When triclinic C28H12F4N4O2S2 in P-1, triclinic (pressurized to 1 GPa) is calculated with rVV10, the mean atomic volume is 10.4 Å3/atom. Measurements on C28H12F4N4O2S2 (P-1) at ambient pressure find a volume of 11.58 Å³/atom (298 K, diffraction). When B2 IrAl in Pm-3m, cubic (+1% [110] uniaxial strain) is calculated with HSE06 (remark: doubtful), the mean density of states in a window of roughly ±0.2 eV centred on EF is 0.156 states/eV per atom and the ⟨vF⟩ is 6.363 10⁵ m/s.